* SbAl (Pmmn, No. 59): MACE-MPA-0 (machine-learned potential) average volume per atom 25.2 Å³ per atom [experimental value: SbAl (F-43m): volume 28.86 Å³/atom (diffraction)]
* HfSiO4 (I41/amd): GGA-PBE average volume per atom 11.1 Å³ per atom [experimental value: volume 10.73 Å³/atom (diffraction)]
* CdO (Fm-3m): GGA-PBE average volume per atom 13.5 Å³ per atom [experimental value: volume 12.94 Å³/atom (diffraction)]
* NiPdSi₄ (P4/mmm, No. 123): GGA-PBEsol average volume per atom 14.4 Å³ per atom